NaCl-type MgTe, +1% biaxial strain in the (001) plane by HSE06@PBE → calculated direct band gap 3.002 eV; vs expt.: unstrained MgTe (F-43m): band gap 3.67 eV (2 K)
KZnLaH6 (P3m1, no. 156), +4.5% shear strain between [0001] and [1-100] by GW (G0W0@PBE) → calculated direct band gap 3.408 eV
rutile HfO2 (P42/mnm, no. 136), -0.8% biaxial strain in the (001) plane by GW (G0W0@PBE) → calculated direct band gap 5.815 eV; vs expt.: unstrained HfO2 (monoclinic, P21/c): smallest direct gap 5.61 eV (powder, 300 K, diffuse reflectance)
cubic BAs, -0.8% biaxial strain in the (001) plane by HSE06@PBE → calculated direct band gap 4.012 eV; vs expt.: unstrained BAs (zinc blende, F-43m): smallest direct gap 4.12 eV (300 K, spectroscopic ellipsometry)
PbHgSSe (P3m1, no. 156), at 2 GPa by HSE → calculated direct band gap 1.001 eV
Zn8S3Se5 (R3m, no. 160) by TPSS → calculated direct band gap 1.570 eV
PbO (Pmn21), -0.75% biaxial strain in the (010) plane by rev-vdW-DF2 → calculated direct band gap 1.786 eV; vs expt.: unstrained PbO (P4/nmm): smallest direct gap 2.84 eV (300 K, optical absorption)
alpha-Zn3P2 (P42/nmc, no. 137), +0.8% biaxial strain in the (001) plane by PBE+D3(BJ) → calculated direct band gap 0.249 eV; vs expt.: unstrained Zn3P2 (P42/nmc): band gap 1.5 eV
CuSbOS (R3m), at 4 GPa by PBE+U+D3 → calculated direct band gap 1.871 eV
GeSi4 (R3m, no. 160), +1% uniaxial strain along [0001] by LDA → calculated direct band gap 1.310 eV
SrSnHf2O6 (P4/mmm, no. 123) by LDA → calculated direct band gap 2.900 eV
AgLi2CuS2 (P-6m2, no. 187) by PBE+D3 → calculated direct band gap 0.264 eV
CaZn2P2 (P-3m1, no. 164), +2% biaxial strain in the (0001) plane by SCAN → calculated direct band gap 1.088 eV
SnWO5 (I4mm, no. 107) by HSE06@PBE → calculated direct band gap 4.012 eV
BaPbZrHfO6 (Pmm2), on the lattice of BaPbZrTiO6 by r²SCAN → calculated direct band gap 4.456 eV
GeSn3S5Se3 (Pm, no. 6) by r²SCAN → calculated direct band gap 0.814 eV